DFT results

When Hg₂ZnSTe₂ (Imm2, #44) is calculated with RPBE+D3, the computed band gap is 0.00 eV. We ran rev-vdW-DF2 on indium orthophosphate (P3₁21, #152) (sheared by +1.5% between the [11̄00] and [112̄0] axes) and found that its computed band gap is 3.15 eV. Experimentally, unstrained InPO4 (orthorhombic, Cmcm) has a band gap of 4.5 eV. When Ta₂PdS₆ (C2/m, #12) is calculated with PBE+D3(BJ), the computed band gap is 0.00 eV. In experiments on Ta2PdS6 (C2/m), the band gap is 0.82 eV (nanostructure, 3 layers). We ran PBE+D3(BJ) on MgSO4 (Cmcm) and found that its computed band gap is 5.42 eV. When Sr2CdOsO6 (Fm-3m) is calculated with AM05, the computed band gap is 0.00 eV. When MnRuPtCo (P4mm) (on the lattice of MnFePtCo) is calculated with PBE, the computed band gap is 0.00 eV. We ran HSE06@PBE on HgAsNI₂ (Amm2, #38) and found that its computed band gap is 1.95 eV. When ZnBi₂GeO₆ (R3, #146) is calculated with PBE, the computed band gap is 2.66 eV. We ran r2SCAN on AgNbO3 (Cmcm) (+1% uniaxial strain along [001]) and found that its computed band gap is 1.19 eV. As measured, AgNbO3 (Pbcm) has an optical gap of 2.8 eV (roughly, at an unstated temperature, by optical absorption, on a polycrystal). We ran HSE06@PBE on SrAs2O6 (P-31m) (on the lattice of CaAs2O6) and found that its computed band gap is 5.32 eV. We ran PBE0@PBE on aluminium antimonide ((001) biaxial strain, ε_∥ = +3%, ε_⊥ = 0) and found that its computed band gap is 2.25 eV. In experiments on unstrained AlSb (zincblende, F-43m), the band gap is 1.65 eV. We ran HSE06@PBE on a sheet of indium(II) selenide and found that its computed band gap is 2.41 eV.